Simulation summary

- FeSeO₄ [Cmcm]: LDA (remark: not the ground state) DOS near EF (about ±0.4 eV) 0.473 states/eV per atom, degree of spin polarisation around EF -69.79 %, largest on-site spin moment 1.639 Bohr magnetons
- Hg₅CdTe₆ [C2]: r2SCAN+D4 calculated Eg^dir 0.853 eV
- Co₇Hf₄Ge₆ [Im3̄m], (110) plane strained biaxially by -1.5%: GGA-PBE (remark: doubtful) ⟨σ∥⟩ (tension positive) -5.707 GPa
- AlGaSc₂O₆ [R3]: PBE0 calculated band gap 6.95 eV
- In₂Al₄As₄BiP [P3m1], pressurized to 6 GPa: r²SCAN DOS near EF (about ±0.4 eV) 0.116 states/eV per atom
- MoP [P6₃/mmc]: LDA (remark: doubtful: it includes the strain energy of another functional's geometry) E_form -0.76 eV/atom
- K2AgF4 [C2/m]: GGA-PBE volume per atom 17.9 Å3/atom; vs expt.: K2AgF4 (Cmce): volume 17.95 Å³/atom (200 K, diffraction)
- MgCaAsI [Pmm2], (001) plane strained biaxially by +3%: GGA-PBEsol unit-cell parameter a 4.633 Å, cell parameter along the b axis 4.850 Å, lattice constant c 6.449 Å, mass per unit volume 3.050 g/cm3, mean nearest-neighbor separation 2.741 Å, shortest Ca nearest-neighbour distance 2.805 Å
- Ba₃AsPO₈ [R3m], uniaxial strain ε = +1.5% along [0001]: GLLB-SC calculated band gap 7.64 eV
- HfGeSi₂O₈ [I4̄m2]: GGA-PBEsol minimum optical phonon frequency ω_min at the Γ point (imaginary modes negative) -68.57 1/cm
- PtSnS₄ [P2/m]: LDA volume per atom 19.1 Å3/atom
- LuNiP [P63/mmc]: GGA-PBE largest on-site spin moment 0.000 Bohr magnetons
- SnCl₄ [P2/c]: GGA-PBE (remark: doubtful) hole eff. mass (directional harmonic avg.) 1.918 m₀
- PbLi₂NP [P4/mmm]: RPBE+D3 DOS near EF (about ±0.2 eV) 0.509 states/eV per atom
- FeBN2 [P-6m2]: LDA DOS near EF (about ±0.2 eV) 0.416 states/eV per atom, average electron speed at the Fermi level 3.255 10⁵ m/s
- Ta3Nb3C2S4 [P-3m1]: GGA-PBEsol E_form -0.67 eV/atom